First-principles data

Crystal; Space group; System; Method; Result; observed
Pb3Sn2SeTe4; Cm; P substituting for Te (site 2 of 4), 1 in 12; r2SCAN meta-GGA; "cell parameter a 7.712 Å; unit cell dimension b 4.494 Å; c-axis length 18.62 Å; average distance from the dopant site to its 6 nearest neighbors 2.943 Å; change in average atomic volume -2.552 %"; -
Hf2Te3; R-3; -; r2SCAN meta-GGA; "cell parameter a 7.015 Å; c-axis length 19.80 Å; theoretical density 8.737 g/cm3; mean nearest-neighbour distance 2.886 Å; separation of the closest pair of atoms 2.880 Å"; -
C11b Ti₂Pd; -; Sr-on-Ti substitution, 1 in 18; r2SCAN meta-GGA; "cell parameter a 3.143 Å; c-axis length 10.03 Å; average distance from the dopant site to its 14 nearest neighbors 3.074 Å; change in average atomic volume 3.706 %"; -
B₇N₄P₃; No. 44; Si-on-B substitution (site 5 of 7), 7.14% Si; r2SCAN meta-GGA; "cell parameter a 2.873 Å; unit cell dimension b 2.869 Å; c-axis length 28.97 Å; average distance from the dopant site to its 4 nearest neighbors 2.077 Å; change in average atomic volume 4.008 %"; -
WO₃; No. 113; Ge-on-W substitution, 1 in 8; r2SCAN meta-GGA; "cell parameter a 7.497 Å; c-axis length 3.902 Å; average distance from the dopant site to its 6 nearest neighbors 1.872 Å; change in average atomic volume -1.710 %"; -
AuBiTe; -; (001) film, about 10 Å thick (on the ordered crystal's own axes); DFT (PBEsol); "cell parameter a 6.879 Å; unit cell dimension b 6.879 Å; mean nearest-neighbour distance 2.801 Å; geometric thickness (center to center of the outermost atoms) 8.886 Å"; -
1T-NbS₂; -; -; r2SCAN+D3(BJ); "cell parameter a 3.372 Å; c-axis length 5.879 Å; theoretical density 4.504 g/cm3; mean nearest-neighbour distance 2.473 Å; mean separation ⟨d⟩ between niobium and its 6 closest neighbors 2.473 Å"; "NbS2 (P-3m1): a = 3.42, c = 5.938 Å (film, 293 K, synchrotron powder XRD); NbS2 (phase not stated): density 4.4 g/cm³"
CoPd; No. 187; -; r2SCAN meta-GGA; "cell parameter a 2.672 Å; c-axis length 16.99 Å; theoretical density 10.45 g/cm3; mean nearest-neighbour distance 2.546 Å; separation of the closest pair of atoms 2.437 Å"; -